compound & space group & case & theory & result & experiment \\
\hline
tetragonal Ba$_2$N$_2$Zn & I4/mmm, no. 139 & temperature: 300 & HSE06 & lattice thermal conductivity along the c axis at 300 K (BTE, HSE06) 2.65 W/m-K & - \\
cubic ordered Mg$_{0.75}$Zn$_{0.25}$O & Pm-3m, no. 221 & temperature: 300 & HSE06 & lattice thermal conductivity along the c axis at 300 K (BTE, HSE06) 22.16 W/m-K & - \\
triclinic O$_4$SbTa & P-1, no. 2 & temperature: 300 & HSE06 & lattice thermal conductivity along the c axis at 300 K (BTE, HSE06) 1.38 W/m-K & - \\
triclinic Ba$_2$La$_2$MgO$_{12}$Ti$_3$ & P1, no. 1 & temperature: 300 & HSE06 & lattice thermal conductivity along the c axis at 300 K (BTE, HSE06) 1.85 W/m-K & - \\
double perovskite Ca$_3$O$_6$W & - & temperature: 300 & HSE06 & lattice thermal conductivity along the c axis at 300 K (BTE, HSE06) 2.31 W/m-K & - \\
scheelite-type AsO$_4$Sm & - & temperature: 300 & HSE06 & lattice thermal conductivity along the c axis at 300 K (BTE, HSE06) 6.05 W/m-K & - \\
orthorhombic Ca$_3$MoN$_4$ & Pmn2$_1$, no. 31 & temperature: 300 & HSE06 & lattice thermal conductivity along the c axis at 300 K (BTE, HSE06) 12.45 W/m-K & - \\
rhombohedral BiSbTe$_3$ & R3m, no. 160 & temperature: 300 & HSE06+D3 & lattice thermal conductivity along the c axis at 300 K (BTE, HSE06) 1.24 W/m-K & BiSbTe3 (R-3m): thermal conductivity = 1 W/(m K) (lattice part, p-type) \\
chalcopyrite AlCuS$_2$ & - & temperature: 300 & HSE06 & lattice thermal conductivity along the c axis at 300 K (BTE, HSE06) 6.14 W/m-K & - \\
Ti(SeO3)2 & P21/c & temperature: 300, grain: 50 & HSE06 & lattice thermal conductivity along the c axis at 300 K (BTE, HSE06) 2.65 W/m-K; proportion of κ$_{lat}$ remaining with grain-boundary scattering in 50 nm grains at 300 K (HSE06 hybrid functional) 76.7 % & - \\
triclinic Ca$_2$Nb$_2$O$_7$ & P-1, no. 2 & temperature: 300 & HSE06 & lattice thermal conductivity along the c axis at 300 K (BTE, HSE06) 2.00 W/m-K & - \\
rhombohedral Ga$_{10}$MgO$_{16}$ & R3m, no. 160 & temperature: 300 & HSE06 & lattice thermal conductivity along the c axis at 300 K (BTE, HSE06) 13.13 W/m-K & - \\
CuAu-type CuGaTe$_2$ & - & temperature: 300 & HSE06 & lattice thermal conductivity along the c axis at 300 K (BTE, HSE06) 9.59 W/m-K & CuGaTe2 (I-42d): thermal conductivity = 7.4 W/(m K) (300 K) \\
rhombohedral B$_2$GaO$_6$Sc & R-3, no. 148 & temperature: 300 & HSE06 & lattice thermal conductivity along the c axis at 300 K (BTE, HSE06) 12.27 W/m-K & - \\
Hg3CdTe4 & P-43m & temperature: 300 & HSE06 & lattice thermal conductivity along the c axis at 300 K (BTE, HSE06) 1.10 W/m-K & - \\
stannite Cu$_2$SiTe$_4$Zn & - & temperature: 300 & HSE06 & lattice thermal conductivity along the c axis at 300 K (BTE, HSE06) 6.10 W/m-K & - \\
monoclinic Cu$_2$HgS$_3$SeSn & Cm, no. 8 & temperature: 300 & HSE06 & lattice thermal conductivity along the c axis at 300 K (BTE, HSE06) 2.11 W/m-K & - \\
cubic ordered Mg$_{0.75}$Zn$_{0.25}$Te & P-43m, no. 215 & temperature: 300 & HSE06 & lattice thermal conductivity along the c axis at 300 K (BTE, HSE06) 11.29 W/m-K & - \\
ilmenite-type MgGeO3 & R-3 & temperature: 300, grain: 20 & HSE06 & lattice thermal conductivity along the c axis at 300 K (BTE, HSE06) 13.92 W/m-K & - \\
orthorhombic GeLi$_2$O$_3$ & Cmc2$_1$, no. 36 & temperature: 300 & HSE06 & lattice thermal conductivity along the c axis at 300 K (BTE, HSE06) 14.32 W/m-K & - \\
GaAl2N3 & Cm & temperature: 300 & HSE06 & lattice thermal conductivity along the c axis at 300 K (BTE, HSE06) 116.18 W/m-K & - \\
orthorhombic CdO$_3$Ti & Pna2$_1$, no. 33 & temperature: 300 & HSE06 & lattice thermal conductivity along the c axis at 300 K (BTE, HSE06) 2.68 W/m-K & - \\
orthorhombic ordered Mg$_{0.5}$Zn$_{0.5}$S & Pna2$_1$, no. 33 & temperature: 300 & HSE06 & lattice thermal conductivity along the c axis at 300 K (BTE, HSE06) 13.42 W/m-K & - \\
orthorhombic BaNb$_2$O$_6$ & Pbam, no. 55 & temperature: 300 & HSE06 & lattice thermal conductivity along the c axis at 300 K (BTE, HSE06) 6.28 W/m-K & - \\
monoclinic CuKTe$_3$Zr & P2$_1$/m, no. 11 & temperature: 300 & HSE06 & lattice thermal conductivity along the c axis at 300 K (BTE, HSE06) 0.59 W/m-K & - \\
trigonal La$_2$S$_2$Se & P-3m1, no. 164 & temperature: 300 & HSE06+D3 & lattice thermal conductivity along the c axis at 300 K (BTE, HSE06) 5.01 W/m-K & - \\
monoclinic PrY3S6 & P21/m, No. 11 & temperature: 300 & HSE06 & lattice thermal conductivity along the c axis at 300 K (BTE, HSE06) 3.19 W/m-K & - \\
orthorhombic GaNaO$_4$Pt & Imma, no. 74 & temperature: 300 & HSE06 & lattice thermal conductivity along the c axis at 300 K (BTE, HSE06) 19.64 W/m-K & - \\
monoclinic Al$_4$CaO$_7$ & C2/c, no. 15 & temperature: 300 & HSE06 & lattice thermal conductivity along the c axis at 300 K (BTE, HSE06) 11.85 W/m-K & - \\
rhombohedral Ga$_3$O$_7$V & R3m, no. 160 & temperature: 300 & HSE06 & lattice thermal conductivity along the c axis at 300 K (BTE, HSE06) 4.61 W/m-K & - \\
monoclinic ordered Hf$_{0.5}$Zr$_{0.5}$S$_3$ & Pm, no. 6 & temperature: 300 & HSE06+D3 & lattice thermal conductivity along the c axis at 300 K (BTE, HSE06) 2.37 W/m-K & - \\
tetragonal BeTe$_2$Zn & I-42d, no. 122 & temperature: 300 & HSE06 & lattice thermal conductivity along the c axis at 300 K (BTE, HSE06) 15.46 W/m-K & - \\